SiO2 (silicon(IV) oxide) in Cc was studied in DFT (PBE), where its lattice parameter a equals 5.117 Å, its b-axis length equals 8.798 Å, its c equals 8.428 Å, its crystallographic density D_x equals 2.104 g/cc, its mean nearest-neighbour distance equals 1.621 Å and its conventional-cell β equals 91.37 degrees. In experiments on it, a = 18.54, b = 4.99, c = 23.83 Å (X-ray diffraction, on the paper's own axes) and the density is 2.27 g/cm³ (tridymite (monoclinic)).
I_{Se} (site 1 of 2) in LiGaSe2 (lithium gallium diselenide) in Pna21 (substituted fraction x = 1/16) was studied in DFT (PBEsol), where its lattice parameter a equals 7.059 Å, its b-axis length equals 8.277 Å, its c equals 6.606 Å, its average nearest-neighbor distance at the 4-coordinate dopant site equals 2.804 Å and its relative change in volume per atom equals 2.957 %.
Within DFT (PBEsol), Ni_{Co} in ZrCoH3 (zirconium cobalt trihydride) in Cmcm (12.5% Ni doping) is found to have a lattice parameter a of 3.506 Å, a b-axis length of 10.30 Å, a c of 4.232 Å, an average nearest-neighbor distance at the 4-coordinate dopant site of 1.732 Å and a relative change in volume per atom of 0.156 %.
α-Sn in Fd-3m was studied in DFT-LDA, where its lattice parameter a equals 6.474 Å, its crystallographic density D_x equals 5.812 g/cc, its mean nearest-neighbour distance equals 2.803 Å and its minimum interatomic distance excluding H atoms equals 2.803 Å. Experimentally, it has a = 6.49 Å (293 K, semiconducting tin) and a density of 5.75 g/cm³ (gray tin).
OsRu3B8 in Amm2 was studied in DFT-LDA, where its lattice parameter a equals 4.609 Å, its b-axis length equals 5.668 Å and its c equals 8.021 Å.
Bi2Te2S in R3m was studied in PBE+D3(BJ), where its lattice parameter a equals 4.265 Å, its c equals 29.07 Å, its crystallographic density D_x equals 7.669 g/cc, its mean nearest-neighbour distance equals 2.971 Å and its average interlayer spacing equals 9.692 Å. In the lab, Bi2Te2S (tetradymite, R-3m) shows a density of 7.3 g/cm³.
In_{Sn} in a sheet of titanium tin selenide TiSn2Se6 (substituted fraction x = 1/6) was studied in DFT (PBE), where its lattice parameter a equals 3.730 Å, its b-axis length equals 19.89 Å, its thickness d from the bottommost to the topmost atom equals 3.384 Å, its average nearest-neighbor distance at the 6-coordinate dopant site equals 2.793 Å and its ΔA_atom/A_atom equals -0.350 %.
S substituting for Se (site 2 of 4) in PtPd3Te4Se4 in P3m1 (1 in 12) was studied in DFT (PBE), where its lattice parameter a equals 3.945 Å, its c equals 20.24 Å, its average nearest-neighbor distance at the 3-coordinate dopant site equals 2.506 Å and its relative change in volume per atom equals -0.500 %.
Within DFT-LDA, C_{B} (site 3 of 4) in ordered W0.5Mo0.5B2 in R3m (25% C doping) is found to have a lattice parameter a of 2.848 Å, a c of 22.59 Å, an average nearest-neighbor distance at the 3-coordinate dopant site of 1.664 Å and a relative change in volume per atom of -1.161 %.
MnP-type platinum monosilicide was studied in DFT (PBEsol), where its lattice parameter a equals 5.591 Å, its b-axis length equals 3.608 Å, its c equals 5.928 Å, its crystallographic density D_x equals 12.40 g/cc, its mean nearest-neighbour distance equals 2.426 Å and its minimum interatomic distance equals 2.426 Å. As measured, it has a = 5.577, b = 3.587, c = 5.916 Å (diffraction, on the paper's own axes) and a density of 12.4 g/cm³ (300 K).
Within r2SCAN meta-GGA, the titanium indium carbide Ti2InC in P63/mmc is found to have a lattice parameter a of 3.131 Å and a c of 14.14 Å. In the lab, it shows a = 3.13, c = 14.06 Å (MAX phase).
Ga_{Cd} in magnesium cadmium zinc oxide Mg2CdZn3O6 in P3m1 (substituted fraction x = 1/4) was studied in DFT (PBE), where its lattice parameter a equals 3.102 Å, its c equals 15.15 Å, its average nearest-neighbor distance at the 6-coordinate dopant site equals 2.135 Å and its relative change in volume per atom equals -0.220 %.